Computed values

Hf2MoN3 (Immm) (at 12 GPa) was studied in PBE, where its mean atomic volume equals 10.8 Å3/atom.

Within MACE-MPA-0+D3(BJ) (machine-learned potential), wurtzite BN (+3% [0001] uniaxial strain) is found to have a mean atomic volume of 5.9 Å3/atom. Experimentally, unstrained BN (F-43m) has a volume of 5.91 Å³/atom (diffraction).